As measured, TaPd3 (I4/mmm) has a formation enthalpy of -144.4 kJ/mol (direct synthesis calorimetry at 1473 K). With PET-OMat-S (machine-learned potential), we obtain for D022 TaPd3 an energy of formation of -0.48 eV/atom.
With PBEsol, we obtain for tantalum dioxide in Pa-3 a bulk modulus of 287 GPa.
Measurements on unstrained GaPO4 (P3121) find an electronic permittivity of 2.57 (optical). Measurements on unstrained GaPO4 (quartz type, P3121) find a refractive index of 1.603 (at 589 nm). Calculations on gallium orthophosphate in I-4 (on the lattice of AlPO4) with PBEsol yield a lowest optical phonon at the zone centre (negative if imaginary) of 120.0 cm⁻¹, a mean electronic relative permittivity of 2.404, a long-wavelength refractive index (mean over directions) of 1.550 and a birefringence (extraordinary less ordinary index) of 0.006.
Calculations on PdRuSi2 in P21/m with PBE yield an energy of formation of -0.60 eV/atom.
Calculations on Mg8S4Se3Te in P3m1 with PBE yield an energy of formation of -1.26 eV/atom.
With HSE06@PBE, we obtain for a two-dimensional (2D) nanosheet of ordered Hf0.5Zr0.5O2 (+2% uniaxial strain in its plane, at right angles to a shortest lattice vector) an electron affinity of 2.54 eV.
Calculations on PbSi3Ge4 in Amm2 (+6.75% shear strain between [001] and [010]) with PBE yield a shear stress of 2.898 GPa.
Calculations on HfZrCrN3 in I4mm (on the lattice of HfZrTiN3) with r2SCAN yield a density of states within about 0.2 eV of the Fermi level of 0.269 states/eV per atom, a spin polarisation near the Fermi level of 11.01 % and a largest spin moment on one atom of 3.066 μB.
Calculations on RuPt in P4/mmm (+0.8% biaxial strain in the (001) plane) with r2SCAN yield a volume of 14.5 Å³/atom.
With rSCAN, we obtain for La3ReO8 in Cmcm a computed smallest direct gap of 2.031 eV.
Calculations on ordered Sn0.5Ge0.25Si0.25 in Pmm2 with PBEsol yield a density of states within about 0.2 eV of the Fermi level of 0.068 states/eV per atom.
Calculations on TiPdTe4 in P-3m1 (on the lattice of HfPdTe4) with LDA yield a density of states within about 0.2 eV of the Fermi level of 0.543 states/eV per atom.
Calculations on InAl2As3 in P3m1 with SevenNet-l3i5 (machine-learned potential) yield a volume of 25.6 Å³/atom.
With MACE-MPA-0 (machine-learned potential), we obtain for Fe5Ni in P-6m2 (remark: not the ground state) a lowest optical phonon at the zone centre (negative if imaginary) of 41.93 cm⁻¹.
With PBE, we obtain for Pb2SnTiO6 in Pmm2 a computed smallest direct gap of 1.895 eV.
Calculations on rutile NbO2 in P42/mnm with TPSS yield a density of states within about 0.2 eV of the Fermi level of 0.513 states/eV per atom.
In the lab, SiO2 (amorphous, fused silica) shows a band gap of 9.0 eV (298 K). Calculations on silicon dioxide in C2221 with HSE06@PBE yield a computed band gap of 7.52 eV.
Calculations on ordered Sn0.5Si0.5O2 in Cmmm (+0.5% biaxial strain in the (010) plane) with GW (G0W0 from PBE) yield a computed smallest direct gap of 3.963 eV.
Calculations on Fe3CoPdNi7 in Pmm2 (+1.5% biaxial strain in the (001) plane, other dimensions held) with EAM (force field) yield an energy relative to the unstrained cell of 5.096 meV/atom and a mean in-plane stress, positive in tension of 4.514 GPa.
Experimentally, Sn (I41/amd) at ambient pressure has a volume of 27.06 Å³/atom (298 K, diffraction). With RPBE, we obtain for simple cubic tin (at 0.5 GPa) a volume of 30.3 Å³/atom.
With EAM (force field), we obtain for Cu2Co3Ni3 in R-3m an elastic constant C11 of 219.6 GPa, an elastic constant C12 of 93.92 GPa, an elastic constant C13 of 55.91 GPa, an elastic constant C33 of 260.4 GPa and an elastic constant C44 of 24.54 GPa.
Calculations on ScPb2TaO6 in Pmm2 with PBEsol yield a lattice constant a of 4.032 Å, a lattice constant b of 5.769 Å, a lattice constant c of 5.844 Å, a density of 8.996 g/cm³ and a mean distance to the nearest neighbour of 2.081 Å.
With PBE+D3(BJ), we obtain for MgZn3O4 in Cm (remark: doubtful: it includes the strain energy of another functional's geometry) an energy of formation of -1.75 eV/atom.
Calculations on ordered ZnTe0.75S0.25 in P-43m (-0.8% biaxial strain in the (001) plane) with rSCAN yield a mean electron mass of 0.26 m_e.
With WC, we obtain for MnHg in Pm-3m a net moment of 0.00 μB/atom.
With PBEsol, we obtain for rutile VO2 in P42/mnm (+1% uniaxial strain along [001]) a net moment of 0.33 μB/atom.
Calculations on TiAl3C3 in P63/mmc with r2SCAN yield an energy of formation of -0.44 eV/atom.
With PBEsol, we obtain for HfSnS2Se2 in C2 a lowest optical phonon at the zone centre (negative if imaginary) of 35.74 cm⁻¹.
With PBEsol, we obtain for BaPbTi2O6 in Imm2 (-1.5% biaxial strain in the (001) plane) a computed band gap of 2.43 eV.
With PBEsol, we obtain for rhombohedral BTO (+1.5% biaxial strain in the (0001) plane) a strain normal to the (0001) plane of -0.448 %.
Calculations on ordered Mg0.25Cd0.5Zn0.25O in Pm with RPBE yield a mean electron mass of 0.16 m_e.
Calculations on SnCdS2 in P4/mmm (+2% uniaxial strain along [100]) with PBEsol (remark: without LO-TO splitting) yield a top optical phonon of 202 cm-1.